| crystal | space group | functional | formation energy [eV/atom] | measured |
|---|---|---|---|---|
| wittichenite BiCu$_{3}$S$_{3}$ | - | revPBE | -0.18 | formation enthalpy -209.9 kJ/mol (powder, 298 K, EMF with solid electrolyte) |
| tetragonal KO$_{2}$ | - | BEEF-vdW | -0.94 | formation enthalpy -284.9 kJ/mol, or -0.9843 eV/atom (298.15 K) |
| intermetallic Ni$_{2}$ZrSn | Fm$\bar{3}$m | LAK | -0.35 | - |
| UB$_{4}$ (uranium boride) | P4/mbm | revPBE | -0.52 | formation enthalpy -245.6 kJ/mol (298 K) |